Calculated properties

At the PBEsol level, SnSi2CGe2 [P3m1] (remark: without LO-TO splitting) shows a highest zone-center phonon of 718 cm⁻¹. According to PBEsol, Pb2Sn4Se3Te3 [P2/m] (remark: without LO-TO splitting) has a highest zone-center phonon of 144 cm⁻¹. At the PET-OMAD-S (machine-learned potential) level, RhCuAl4 [I422, #97] (remark: without LO-TO splitting) shows a highest zone-center phonon of 345 cm⁻¹. According to PET-OMat-S (machine-learned potential), Fe2PtPd [Pmmm, #47] (remark: without LO-TO splitting) has a highest zone-center phonon of 254 cm⁻¹. At the PBEsol level, BeGeAs2 [R3m, #160] (remark: without LO-TO splitting) shows a highest zone-center phonon of 530 cm⁻¹. Measurements on MgSiO3 (R-3) find a highest zone-centre phonon of 802 cm⁻¹ (powder, 293 K, Raman spectroscopy). According to PBE, magnesium metasilicate (MgSiO3) [C2/m, #12] (remark: without LO-TO splitting) has a highest zone-center phonon of 1007 cm⁻¹. According to PET-OMAD-S (machine-learned potential), Au3CuSn4 [C2/m, #12] (remark: without LO-TO splitting) has a highest zone-center phonon of 204 cm⁻¹. At the MACE-MPA-0 (machine-learned potential) level, TaMo2 [Cmcm] (remark: without LO-TO splitting) shows a highest zone-center phonon of 231 cm⁻¹.